According to PBE, wurtzite MgTe [P63mc] has an atomic volume of 34.6 Å^3/atom. In the lab, MgTe (P63mc) shows a volume of 33.00 Å³/atom (diffraction).